CuLiNa6S4 [C2/m, #12] was studied in PET-MAD-S 1.6 (machine-learned potential) (remark: without LO-TO splitting), where its top zone-centre optical mode equals 484 cm^-1.
TaK2SbO6 [R-3, #148] (constrained to the Ag2TaSbO6 lattice) was studied in DFT (PBE) (remark: without LO-TO splitting), where its top zone-centre optical mode equals 920 cm^-1.
AlGaSb2 [R3m, #160] (+0.5% (0001) biaxial strain) was studied in DFT (PBE) (remark: without LO-TO splitting), where its top zone-centre optical mode equals 306 cm^-1.
Experimentally, unstrained BaTiO3 (P4mm) has a highest zone-centre phonon of 519 cm⁻¹ (polycrystal, Raman). tetragonal perovskite BTO (-0.5% (100) biaxial strain) was studied in r2SCAN meta-GGA (remark: without LO-TO splitting), where its top zone-centre optical mode equals 546 cm^-1.
Experiment gives unstrained MoP (P-6m2) a highest zone-centre phonon of 409 cm⁻¹ (single crystal, Raman at room temperature). Within DFT (PBEsol), molybdenum phosphide (MoP) [P63/mmc, #194] (+1% (0001) biaxial strain) (remark: without LO-TO splitting) is found to have a top zone-centre optical mode of 456 cm^-1.
Within PET-OMat-S (machine-learned potential), CsCl-type TaRu (remark: without LO-TO splitting) is found to have a top zone-centre optical mode of 141 cm^-1.
VMnC2 [P-6m2, #187] was studied in DFT (PBEsol) (remark: without LO-TO splitting), where its top zone-centre optical mode equals 752 cm^-1.
When unstrained NbAs (body-centred tetragonal, non-centrosymmetric (C4v), I41md) is measured, the highest zone-centre phonon is 275 cm⁻¹ (single crystal, 300 K, Raman spectroscopy). NbAs [I41md] (on the lattice of NbP) was studied in DFT (PBE) (remark: without LO-TO splitting), where its top zone-centre optical mode equals 312 cm^-1.